Calculations on MnS (manganous sulfide) (space group #166) (under uniaxial strain of +1.6% in the [0001] direction) with PBE yield a maximum site-projected spin moment of 4.046 Bohr magnetons, a total energy per atom referenced to zero strain of 1.110 meV/atom and a uniaxial stress (tension positive) of 1.529 GPa. Experimentally, unstrained MnS (α, Fm-3m) has an ordered moment of 5 μB (for Mn, low temperature, neutron diffraction).

With PBE, we obtain for Mg2FeIr5B2 (space group #127) a maximum site-projected spin moment of 2.940 Bohr magnetons.

Calculations on NiO (nickelous oxide) (space group #166) with PBEsol yield a maximum site-projected spin moment of 1.316 Bohr magnetons. Experimentally, it has an ordered moment of 2 μB (rhombohedral, for Ni, neutron diffraction).

With WC, we obtain for O'3-sodium nickel dioxide a maximum site-projected spin moment of 0.728 Bohr magnetons. Experiment gives it an ordered moment of 1 μB (monoclinic Jahn-Teller distorted layered structure, powder, for Ni, neutron diffraction).

With HSE06, we obtain for ScGdCuO4 (space group Cmcm) a maximum site-projected spin moment of 6.867 Bohr magnetons.

With PBEsol, we obtain for rutile nickelous fluoride (under uniaxial strain of -0.8% in the [110] direction) a maximum site-projected spin moment of 1.614 Bohr magnetons, a total energy per atom referenced to zero strain of 0.462 meV/atom and a uniaxial stress (tension positive) of -1.494 GPa. As measured, unstrained NiF2 (rutile, P42/mnm) has an ordered moment of 2 μB (for Ni).

With PBE, we obtain for La4FeCuO8 (space group #65) (+1.6% isotropic strain within the (010) plane) a maximum site-projected spin moment of 2.852 Bohr magnetons.

With r2SCAN, we obtain for Ba3Nb2VO9 (space group #164) a maximum site-projected spin moment of 2.340 Bohr magnetons.